Computed values

Task: estimate the PET-OMAD-S (machine-learned potential) result for gallium monoarsenide (+2.4% uniaxial strain along [110]) (remark: without LO-TO splitting).
Answer: highest-frequency Γ mode without LO–TO splitting 255 cm⁻¹
In the lab, unstrained GaAs (F-43m) shows a highest zone-centre phonon of 267.5 cm⁻¹ (zone-centre TO phonon).